According to PET-OMAD-S (machine-learned potential), ZnCu2SiSSe3 (#8) (Cm site ordering, fraction of unlike pairs = 50%) has a configurational energy relative to the ordered Cm structure containing 67% unlike pairs of 2.385 meV/atom.
At the DFT (PBEsol) level, AgNi2La2 (#65) shows an E_form of -0.32 eV per atom.
At the optB88-vdW level, RuSrBa2O6 (#225) shows an E_form of -2.55 eV per atom.
According to PET-OMat-S (machine-learned potential), TiTaN (#129) has an elastic stiffness constant C44 of 102.4 GPa, a Hill-averaged Poisson ratio of 0.300, a polycrystalline longitudinal elastic wave velocity vl of 5.582 km s⁻¹, a transverse wave speed cT in a polycrystalline solid of 2.985 km s⁻¹ and a Debye temperature ΘD from the average sound velocity of 423.4 K.
According to PET-OMAD-S (machine-learned potential), CrB-type ScSi ((100) plane strained biaxially by +3%, remaining dimensions unchanged) has an E_strain of 23.39 meV/atom and a ⟨σ∥⟩ (tension positive) of 6.746 GPa.
According to MACE-MPA-0 (machine-learned potential), Zn2PtGe (#194) has a V/N of 16.3 Å3/atom.
At the PET-OMAD-S (machine-learned potential) level, a nanosheet of ReWSeS3 (uniaxially strained by +2% along a shortest lattice vector) shows an E_strain of 3.116 meV/atom and a uniaxial stress (tension positive) of 1.774 N/m.
At the r2SCAN meta-GGA level, ZnCuPdSr (#160) shows a V/N of 21.4 Å3/atom.
According to PET-OMat-S (machine-learned potential), Au2BaSiS3Se (#1) (P1 site ordering, fraction of unlike pairs = 40%) has a configurational energy relative to the ordered P1 structure containing 50% unlike pairs of -1.348 meV/atom.
At the DFT (PBEsol) level, SnRaCl6 (#148) shows a V/N of 26.3 Å3/atom.
At the rev-vdW-DF2 level, W3NbS7Se (#156) (at 1 GPa) shows a mean density of states in a window of roughly ±0.4 eV centred on EF of 0.218 states/eV per atom.
At the DFT (PBEsol) level, Sn2HfSiO8 (#47) shows an average electron effective mass of 0.28 mₑ.
At the rVV10 level, C17H15NO4 (P1) (-2% biaxial strain in the (001) plane) shows a theoretical smallest direct gap of 2.287 eV.
According to DFT (PBEsol), BaMnWO6 (P312) has a magnetic moment of 0.33 μB per atom.
According to DFT (PBEsol), PtNb (#62) (lattice parameters set to NbCo values) has a Debye temperature ΘD from the average sound velocity of 379.2 K.
According to SCAN+rVV10, ScLiTe2 (#44) (remark: doubtful: it includes the strain energy of another functional's geometry) has a ΔE relative to the P-3m1 configuration of 40.94 meV/atom.
According to PET-OMat-S (machine-learned potential), Hf2CoNiSi2Ge2 (P1) (P1 order with 50% unlike pairs) has an E_form of -0.47 eV per atom.
According to DFT (PBEsol), MnNbTa (#74) (ferromagnetic order) has a mean density of states in a window of roughly ±0.4 eV centred on EF of 0.977 states/eV per atom, a spin polarisation near the Fermi level of 13.67 % and a largest atomic spin magnetic moment of 0.836 μ_B.
As measured, unstrained Cu3Au (Pm-3m) has a volume of 13.08 Å³/atom (diffraction). At the PET-OMat-S (machine-learned potential) level, Cu3Au (#139) (uniaxially strained by +4.5% along [001]) shows a V/N of 13.5 Å3/atom.
According to r2SCAN meta-GGA, InRh2Np2 (#127) has a V/N of 21.1 Å3/atom.
According to r2SCAN meta-GGA, InCuPd2 (#123) ((110) plane strained biaxially by +2%, remaining dimensions unchanged) has a mean density of states in a window of roughly ±0.2 eV centred on EF of 0.219 states/eV per atom and a ⟨σ∥⟩ (tension positive) of 6.133 GPa.
According to DFT (PBEsol), CdHg2SeTe2 (#156) has a Voigt–Reuss–Hill shear modulus of 13.67 GPa, an isotropic Young's modulus in the Voigt–Reuss–Hill (VRH) scheme of 37.19 GPa, an elastic stiffness constant C11 of 67.39 GPa, an elastic stiffness constant C12 of 35.90 GPa, an elastic stiffness constant C13 of 30.72 GPa and an elastic stiffness constant C33 of 71.22 GPa.
In experiments on SnO2 (P42/mnm), the formation enthalpy is -138.8 kcal/mol (rutile). At the r2SCAN meta-GGA level, rutile SnO2 shows an E_form of -1.90 eV per atom.
According to r2SCAN meta-GGA, LaPdSn4 (Cmcm) has a mean density of states in a window of roughly ±0.4 eV centred on EF of 0.457 states/eV per atom.